Calculated properties

Within PBEsol, Pd4NiIr [Amm2, no. 38] is found to have a volume per atom of 14 Å^3/atom.

Mg2SnSiAs4 [I-4] was studied in HSE06, where its volume per atom equals 25 Å^3/atom.

Within PBEsol, Ba4ZrTa3O12 [R-3m] is found to have a volume per atom of 15 Å^3/atom.

Ru3Ca2O10 [C2/m, no. 12] was studied in r2SCAN, where its volume per atom equals 12 Å^3/atom.

Within r2SCAN, GeSe2 [Fdd2, no. 43] is found to have a volume per atom of 28 Å^3/atom.

Ba3Mg2Cd2Au4 [Imm2] was studied in SevenNet-0 (machine-learned potential), where its volume per atom equals 28 Å^3/atom.

Within PBEsol, PdSc2Mg2 [I4/mmm, no. 139] is found to have a volume per atom of 21 Å^3/atom.

SmN [Fm-3m, no. 225] was studied in HSE06 (remark: doubtful: the run may have ended in a false, metastable or unconverged electronic or spin state), where its volume per atom equals 16 Å^3/atom. As measured, SmN (Fm-3m) has a volume of 15.89 Å³/atom (diffraction).

Within PET-MAD-S 1.6+D3(BJ) (machine-learned potential), Mo3CsS3 [P6_3/m, no. 176] is found to have a volume per atom of 23 Å^3/atom.

Within LDA, SnAlS2 [I4/mcm, no. 140] is found to have a volume per atom of 23 Å^3/atom.

TlHCl2 [P2_1/m, no. 11] was studied in SCAN+rVV10, where its volume per atom equals 25 Å^3/atom.

Within MACE-MPA-0 (machine-learned potential), Rh4SmLaSi4 [Cmmm, no. 65] is found to have a volume per atom of 17 Å^3/atom.

Within r2SCAN, SnAg [I4/m, no. 87] is found to have a volume per atom of 23 Å^3/atom.

CuAg8 [P-31m, no. 162] was studied in PBEsol, where its volume per atom equals 16 Å^3/atom.

Within MACE-MPA-0 (machine-learned potential), Al2Cu4Ru [I4mm, no. 107] is found to have a volume per atom of 13 Å^3/atom.

monoclinic TiNi was studied in r2SCAN, where its volume per atom equals 14 Å^3/atom. As measured, it has a volume of 13.69 Å³/atom (diffraction).

ordered Sr0.5Ca0.5Ga [Amm2, no. 38] was studied in PET-OMat-S (machine-learned potential), where its volume per atom equals 29 Å^3/atom.

Within Stillinger-Weber (force field), Zn2HgCdSe4 [Cm, no. 8] is found to have a volume per atom of 25 Å^3/atom.

Cr2B [Fddd] was studied in PBEsol, where its volume per atom equals 9 Å^3/atom. In the lab, Cr2B (I4/mcm) shows a volume of 9.67 Å³/atom (diffraction).

Within r2SCAN, Sc4AgZn2Al [R-3m] is found to have a volume per atom of 19 Å^3/atom.

In4LaBa3 [P4/mmm, no. 123] was studied in SevenNet-0 (machine-learned potential) (remark: doubtful: it relaxed to a cell whose proportions differ from the given one's by over 8%), where its volume per atom equals 37 Å^3/atom.

Pd2RbCs3Se4 [Cm, no. 8] was studied in PBEsol, where its volume per atom equals 31 Å^3/atom.

Within GFN1-xTB (tight binding), Mo2NbSSe5 [Cm, no. 8] is found to have a volume per atom of 18 Å^3/atom.

Al3In2P4Sb [Cm, no. 8] was studied in r2SCAN, where its volume per atom equals 24 Å^3/atom.